Calculated properties

[PBEsol] CaMgZr2N4 (space group R-3m): calculated smallest valence-to-conduction band separation at the same k-point = 1.42 eV
[HSE06] LaBi₂O₄Cl (space group P4/mmm, No. 123): calculated smallest valence-to-conduction band separation at the same k-point = 2.74 eV; vs lab value: LaBi2O4Cl (P21/c): band gap 2.79 eV (powder, optical absorption edge)
[HSE06+D3] KSb₄F₁₃ (space group I4/m, No. 87): calculated smallest valence-to-conduction band separation at the same k-point = 6.19 eV, mass density = 4.51 g/cc, E_hull (compound itself excluded from the hull) = 67 meV atom⁻¹; vs lab value: KSb4F13 (I-4): density 4.32 g/cm³ (measured density)
[HSE06] Ba₂H₃Cl (space group P3̄m1, No. 164): calculated smallest valence-to-conduction band separation at the same k-point = 3.50 eV
[HSE06] CuCrSe₂ (space group R3m, No. 160): calculated smallest valence-to-conduction band separation at the same k-point = 1.74 eV, mass density = 5.88 g/cc
[HSE06] alpha-Mg₃Sb₂: calculated smallest valence-to-conduction band separation at the same k-point = 1.78 eV
[HSE06] TlSbCl₆ (space group R3̄, No. 148): calculated smallest valence-to-conduction band separation at the same k-point = 3.21 eV
[HSE06] CuSiPS (space group R3m, No. 160): calculated smallest valence-to-conduction band separation at the same k-point = 1.76 eV
[r2SCAN] LiInHfBr₆ (space group R3, No. 146): calculated smallest valence-to-conduction band separation at the same k-point = 2.88 eV
[HSE06] SrSn2P2 (space group P-3m1): calculated smallest valence-to-conduction band separation at the same k-point = 0.68 eV, mass density = 4.63 g/cc
[HSE06+D3] SbPoI (space group R3m, No. 160): calculated smallest valence-to-conduction band separation at the same k-point = 0.45 eV, mass density = 7.23 g/cc
[HSE06] Ba(SH)(SeH) (space group P-1): calculated smallest valence-to-conduction band separation at the same k-point = 4.21 eV